[DFT (LDA)] Sc3Ag4Al4 (No. 71), (1 0 1) slab: workfunction = 3.51 eV
[DFT-r2SCAN] Ti3N (No. 167): bulk elastic modulus = 167 GPa
[vdW-DF3-opt2] 1T-TiTe2: heat of formation = -0.71 eV atom⁻¹; vs observed: formation enthalpy -50.9 kcal/mol
[DFT-HSE06] BiNbO4 (No. 36): theoretical band gap = 3.63 eV; vs observed: BiNbO4 (phase not stated): band gap 3.5 eV
[G0W0 from r2SCAN (with r2SCAN's spin-orbit coupling added)] Ag2ZnGeTeS3 (No. 1): theoretical direct QP gap (G₀W₀+SOC) = 1.91 eV, theoretical E_g,dir − E_g (G0W0+SOC) = 0.00 eV
[DFT-r2SCAN] Tm3Mg2Al (Cmmm) (remark: 4f levels left out): theoretical band gap = 0.00 eV
[DFT-HSE06] LiNd5S8 (No. 82): heat of formation = -2.21 eV atom⁻¹
[DFT-HSE06] Mg3WN4 (No. 31): heat of formation = -0.91 eV atom⁻¹
[DFT-r2SCAN] Ag16Zn8Si7O28(AsO4) (P1): bulk elastic modulus = 109 GPa
[HSE06+D3] ordered AgGa0.5Al0.5Se2 (No. 82): theoretical smallest valence-to-conduction band separation at the same k-point = 1.98 eV, bandgap calculated with spin–orbit coupling (SOC) = 1.93 eV, mass density = 5.48 g/cm3, decomposition energy ΔE_d (compound minus competing phases) = 1 meV per atom
[DFT-HSE06] Bi4Si3O12 (No. 220): theoretical band gap = 5.33 eV; vs observed: optical gap 4.35 eV (single crystal, transmission cut-off wavelength)
[DFT-r2SCAN] Mg2ZnO3 (No. 71): hole self-trapping energy = 0.41 eV, hole polaron level above the VBM = 1.08 eV, O-site self-trapped hole (STH) level above the valence band edge = 0.00 eV
[DFT-HSE06] Cu2GeTeS2 (No. 9): theoretical smallest valence-to-conduction band separation at the same k-point = 1.38 eV, bandgap calculated with spin–orbit coupling (SOC) = 1.33 eV, mass density = 5.10 g/cm3, decomposition energy ΔE_d (compound minus competing phases) = 5 meV per atom
[DFT-r2SCAN] Y2MnCo2 (No. 71): bulk elastic modulus = 82 GPa
[r2SCAN, without spin-orbit coupling, over all directions] NaGaO2 (Pna21): conduction-band effective mass = 0.38 mₑ
[DFT-r2SCAN] Li3NbO4 (I-43m): ε_∞ (r2SCAN) = 3.70
[DFT-r2SCAN] TaNi15Cu4 (No. 123): mass density = 9.96 g/cm3, decomposition energy ΔE_d (compound minus competing phases) = 44 meV per atom, cohesive energy (E_coh) = 4.69 eV atom⁻¹, Fermi-level density of states = 0.73 per eV per atom
[r2SCANh] MgBe8Cd7Si16As32 (I-4): bandgap calculated with spin–orbit coupling (SOC) = 1.85 eV, mass density = 4.56 g/cm3, decomposition energy ΔE_d (compound minus competing phases) = 44 meV per atom
[RPBE] AgHg2AlS4 (No. 121), (0 0 1) slab (remark: relaxed again to a volume 9% larger than its try's): E_ads(C) from RPBE = 4.48 eV
[DFT-r2SCAN] CaO2 (No. 15): theoretical band gap = 3.71 eV
[an optimally tuned hybrid (PBE-based, with a spin-orbit correction)] InVO4 (Cmcm): theoretical lowest direct band gap minus fundamental band gap from the optimally tuned hybrid = 0.00 eV
[DFT-r2SCAN] Ba8Sr23LuO32 (No. 123): magnetic moment per atom = 0.00 Bohr magnetons per atom
[DFT-HSE06] RbCuTe3 (No. 2): theoretical band gap = 0.74 eV
[DFT-r2SCAN] Ca3AsP2 (No. 189), (10-11) slab: γ_surf = 0.87 J/m2